{"formula": "orthorhombic barium trisulfide (BaS3)", "sg": "Aea2, #41", "observed": "BaS3 (P21212): volume 24.16 Å³/atom (diffraction)", "xc": "HSE", "V/N [Å³/atom]": 28.8}
{"formula": "monoclinic HgBiOTe", "sg": "C2, #5", "xc": "r²SCAN", "V/N [Å³/atom]": 24.7}
{"formula": "rhombohedral Pb5SSe2Te2", "sg": "R3m, #160", "xc": "r²SCAN", "V/N [Å³/atom]": 30.9}
{"formula": "Hg4SeTe3", "sg": "I-42m", "xc": "GGA-PBEsol", "V/N [Å³/atom]": 33.0}
{"formula": "monoclinic Y2Si2Se7", "sg": "C2/m, #12", "xc": "DFT-LDA", "V/N [Å³/atom]": 26.6}
{"formula": "tetragonal SrPt2ZnMg", "sg": "I-4m2, #119", "xc": "optPBE-vdW", "V/N [Å³/atom]": 21.2}
{"formula": "cubic W6ZnSi", "sg": "Pm-3, #200", "xc": "GGA-PBEsol", "V/N [Å³/atom]": 14.8}
{"formula": "tetragonal LaAuAlSi2", "sg": "I4mm, #107", "xc": "r2SCAN+D3(BJ)-ATM", "V/N [Å³/atom]": 19.6}